First-principles data

PBEsol gives hcp Rb in P63/mmc a calculated density of 1.643 g/cm3, a mean nearest-neighbour distance of 4.926 Å, an a-axis length of 4.926 Å, a c of 8.220 Å and a mean bond length between the Rb site and its 12 nearest neighbours of 4.962 Å. Measurements on Rb (cubic, Im-3m) find a density of 1.53 g/cm³. MACE-MPA-0 (machine-learned potential) predicts that AsFe₂Li₂P in P4mm, #99 (remark: without LO-TO splitting) has a highest phonon wavenumber at q = 0 (without LO–TO splitting) of 376 1/cm. rSCAN predicts that O₆SnSr₂Zr in I4/m, #87 (+1.5% biaxial strain in the (001) plane) (remark: doubtful) has a directional harmonic mean hole mass ⟨1/mh*⟩⁻¹ of 2.120 m_0. PBE predicts that CO₄Sn in I4̄, #82 (-1.2% biaxial strain in the (001) plane) has a volume per atom of 13.1 Å3/atom. vdW-DF-C09 predicts that Sr2IrO2S2 in Imm2 has a volume per atom of 18.2 Å3/atom. LDA gives full-Heusler MnRu₂Sn (remark: not the ground state) a volume per atom of 14.1 Å3/atom. Vashishta (force field) gives SiO2 in P6222 (+0.5% uniaxial strain along [0001]) (remark: without LO-TO splitting) a highest phonon wavenumber at q = 0 (without LO–TO splitting) of 590 1/cm. Measurements on unstrained SiO2 (rutile (stishovite), P42/mnm) find a highest zone-centre phonon of 967 cm⁻¹ (Raman scattering). HSE06@PBE predicts that a 2D slab of BiSb₃Se₄Te₂ has an EA of 4.43 eV. r2SCAN predicts that AlGaInN₃ in Cm, #8 (remark: doubtful) has a directional harmonic mean hole mass ⟨1/mh*⟩⁻¹ of 0.465 m_0. r2SCAN+D3(BJ)-ATM predicts that LiCa3MgB3N6 in R-3m (+2.4% biaxial strain in the (0001) plane) has a calculated direct gap Eg,dir of 3.076 eV. PET-OMAD-S (machine-learned potential) gives BiGaGeTe₄ in P2, #3 a Voigt–Reuss–Hill shear modulus of 11.83 GPa and a Young's modulus E in the Hill approximation of 30.44 GPa. PBEsol gives strontium peroxide in I4/mmm, #139 a formation energy of -2.00 eV/atom. Experiment gives it a formation enthalpy of -151.71 kcal/mol, or -2.1929 eV/atom. PET-OMAD-S (machine-learned potential) gives face-centered cubic platinum a Voigt–Reuss–Hill shear modulus of 39.67 GPa, a Young's modulus E in the Hill approximation of 113.3 GPa, a C11 of 296.9 GPa, a C12 of 246.9 GPa and a C44 of 54.09 GPa. Measurements on Pt (Fm-3m) find a shear modulus of 60.8 GPa (fcc (A1)), a Young's modulus of 165 GPa (298 K), a C11 of 347 GPa (cubic, single crystal, 298 K), a C12 of 250.7 GPa (cubic, single crystal) and a C44 of 76.5 GPa (single crystal, 300 K). r2SCAN+rVV10 predicts that GdGe₂Ru₂ in I4/mmm, #139 (+1% biaxial strain in the (001) plane) has a calculated E_gap of 0.00 eV. r2SCAN predicts that Ca₄O₈PbSn in P2/m, #10 (-2% biaxial strain in the (100) plane) has an average electron effective mass of 0.45 m_0. HSE06 predicts that Sr2TiPbO6 in P4/mmm has a calculated E_gap of 1.55 eV. PBE predicts that wurtzite aluminum nitride in P6₃mc, #186 (-1.5% uniaxial strain along [11-20]) has a mean strain normal to the load axis of 0.356 %. PBEsol gives C₂GeSi₃ in Imm2, #44 an average DOS within approximately ±0.2 eV of the Fermi level of 0.131 states/eV per atom. CHGNet 0.3.0 (machine-learned potential) gives BiS₃Sb in C2, #5 (+2.4% biaxial strain in the (100) plane) (remark: doubtful: it relaxed to a cell whose proportions differ from the given one's by over 8%) a volume per atom of 26.6 Å3/atom. PET-OMat-S (machine-learned potential) predicts that BiGa₅Sb₄ in Cm, #8 (remark: without LO-TO splitting) has a highest phonon wavenumber at q = 0 (without LO–TO splitting) of 210 1/cm. PBE predicts that CsLaO₂ in P6₃/mmc, #194 (on the lattice of CsInO2) has a directional harmonic mean hole mass ⟨1/mh*⟩⁻¹ of 1.451 m_0. PBEsol predicts that Si₄TiZr in F222, #22 (+2.4% biaxial strain in the (001) plane) has an average DOS within approximately ±0.2 eV of the Fermi level of 0.373 states/eV per atom. HSE06@PBE gives B₂O₆SnSr in R3̄, #148 (on the lattice of CaB2SnO6) a calculated direct gap Eg,dir of 6.463 eV. PBEsol predicts that B₃InP₄ in P4̄m2, #115 has a formation energy of -0.12 eV/atom. PBEsol predicts that Au₃Cu₃Sn₂ in R3̄m, #166 has an average DOS within approximately ±0.2 eV of the Fermi level of 0.266 states/eV per atom. HSE06 predicts that Sc2Ge2Te5 in P-3m1 (+1.5% biaxial strain in the (0001) plane, other dimensions held) has a calculated E_gap of 1.10 eV. PBE+D3 gives AuIn in Fm3̄m, #225 a volume per atom of 22.5 Å3/atom. vdW-DF-cx predicts that MoN₂W in Pmm2, #25 has a formation energy of -0.65 eV/atom. PET-OMat-S (machine-learned potential) gives CNNb₂ in P3̄m1, #164 (-1% biaxial strain in the (0001) plane) a strain-induced change in total energy of 4.042 meV atom⁻¹ and a mean in-plane normal stress in the tension-positive convention of -5.938 GPa. PBE+U gives FeMgO₆V₂ in P1, #1 a volume per atom of 10.5 Å3/atom. HSE06 predicts that wurtzite GeSi has a calculated direct gap Eg,dir of 1.151 eV. PBE predicts that lead zirconate in Pm3̄m, #221 (on the lattice of PbTiO3) has a calculated direct gap Eg,dir of 2.419 eV.